| formula | space group | system | measured | functional | remark | result |
|---|---|---|---|---|---|---|
| wurtzite MgTe | P6₃mc, hexagonal | +4.5% shear strain between [11-20] and [1-100] | unstrained MgTe (β, wurtzite, P63mc): band gap = 3.49 eV (direct) | PBEsol | - | calculated Eg (direct) 2.304 eV |
| Ca₃WO₆ | P2₁/c, monoclinic | -1.2% biaxial strain in the (100) plane | - | PET-OMat-S (machine-learned potential) | - | lowest q = 0 optical phonon frequency ν_opt (minus sign if imaginary) 80.47 cm⁻¹ |
| ZrAg₅ | Cmmm, orthorhombic | on the lattice of ZrPd5 | - | EAM (force field) | - | lowest q = 0 optical phonon frequency ν_opt (minus sign if imaginary) 120.6 cm⁻¹ |
| RhAsSe | P2₁3, cubic | +0.75% biaxial strain in the (111) plane | - | r2SCAN | - | lowest q = 0 optical phonon frequency ν_opt (minus sign if imaginary) 127.3 cm⁻¹; average high-frequency dielectric constant 18.95; static refractive index n(0) averaged over directions 4.354 |
| LiIrS₂ | P6₃/mmc, hexagonal | - | - | PET-OMAD-S (machine-learned potential) | - | heat of formation -0.7 eV per atom |
| Zr₂NbTaN₄ | Pmm2, orthorhombic | - | - | WC | - | near-Fermi-level density of states (DOS, window half-width ≈ 0.2 eV) 0.420 states/eV per atom |
| Pb₄CdS₃Se₂ | I4mm, tetragonal | - | - | HSE06 | - | lowest q = 0 optical phonon frequency ν_opt (minus sign if imaginary) -39.10 cm⁻¹ |
| MnPtAg | I4mm, tetragonal | - | - | MACE-MPA-0 (machine-learned potential) | - | lowest q = 0 optical phonon frequency ν_opt (minus sign if imaginary) 111.3 cm⁻¹ |
| Li₄BrCl₃ | Amm2, orthorhombic | - | - | PBEsol | - | heat of formation -1.8 eV per atom |
| TaRu₃ | P6₃/mmc, hexagonal | - | - | r2SCAN | - | near-Fermi-level density of states (DOS, window half-width ≈ 0.2 eV) 1.135 states/eV per atom |
| ScInN₂ | P2/m, monoclinic | - | - | DD-r²SCANH | - | calculated Eg (direct) 2.756 eV |
| HfPtS3Se | Cm | - | - | HSE06+D3(BJ) | - | calculated Eg (direct) 1.718 eV |
| AgTaNb₂W₄ | C2/m, monoclinic | - | - | PBEsol | - | intrinsic resistivity at 300 K 26 μΩ-cm |
| Na₃SeO₄H | P-43m, cubic | - | - | HSE06 | - | calculated Eg (direct) 4.207 eV |
| Al₂Ir | C2/m, monoclinic | - | - | PBEsol | - | heat of formation -0.5 eV per atom |
| LuCu4Au | F-43m | - | - | HSE06 | - | lowest q = 0 optical phonon frequency ν_opt (minus sign if imaginary) 85.53 cm⁻¹ |
| Mg₂HgZn₂O₅ | R3m, rhombohedral | at 3 GPa | - | optPBE-vdW | - | volume per atom 13 Å³/atom |
| ScIn₂N₃ | P-3m1, trigonal | -2.25% biaxial strain in the (0001) plane | - | r2SCAN | - | strain along the (0001) plane normal 1.194 % |
| Cd₂PbZnSTe₃ | Amm2, orthorhombic | - | - | r2SCAN | - | density 6.236 g/cm^3; mean NN distance 2.722 Å; cell parameter a 4.373 Å; b lattice parameter 10.45 Å; c-axis length 10.63 Å; average Pb-site bond length (4 nearest neighbors) 3.039 Å |
| Rb₂BiSbO₄ | C2, monoclinic | +1.5% uniaxial strain along [100] | - | r²SCAN+SOC | - | E(ε) − E(0) 0.484 meV atom⁻¹; applied uniaxial stress (σ > 0 for tension) 0.489 GPa |
| CuPt4 | I4/m | +1.6% biaxial strain in the (001) plane | - | PBEsol | - | lowest q = 0 optical phonon frequency ν_opt (minus sign if imaginary) 99.13 cm⁻¹ |
| CsRb₂BiF₆ | R3, rhombohedral | -0.5% biaxial strain in the (0001) plane | - | PBEsol | - | ε(0) 7 |
| PdIrGe | P4/nmm, tetragonal | - | - | PBEsol | - | heat of formation -0.2 eV per atom |
| Ta₂AsPO₁₀ | P-4m2, tetragonal | - | - | r²SCAN+D3(BJ) | - | me* 0.85 mₑ |
| Cs₂SnCl₅I | I4mm, tetragonal | - | - | DD-r²SCANH | - | calculated Eg (direct) 4.257 eV |
| rock salt ZrN | Fm-3m, cubic | +0.8% biaxial strain in the (110) plane | unstrained ZrN (Fm-3m): band gap = 0 eV (a metal, no gap) | LDA | - | calculated bandgap energy 0.0 eV |
| VZn₂Al | C2/m, monoclinic | - | - | PBEsol | - | calculated bandgap energy 0.0 eV |
| Ruddlesden-Popper Ba₂SnO₄ | I4/mmm, tetragonal | -1.6% biaxial strain in the (001) plane | - | optB88-vdW | - | E(ε) − E(0) 5.073 meV atom⁻¹; average in-plane stress (σxx + σyy)/2 (tensile > 0) -3.111 GPa |
| MgLa₂Al | Fm-3m, cubic | - | - | AM05 | - | calculated bandgap energy 0.0 eV |
| WCu₄ | I4/m, tetragonal | - | - | r²SCAN+SOC | - | volume per atom 12 Å³/atom |
| RbInSe | Cmcm, orthorhombic | +2% uniaxial strain along [010], other dimensions held | - | r2SCAN | without LO-TO splitting | highest Γ-point phonon frequency 180 cm⁻¹ |
| IrSbP | P2₁/c, monoclinic | +3% biaxial strain in the (001) plane | - | r2SCAN | without LO-TO splitting | highest Γ-point phonon frequency 430 cm⁻¹ |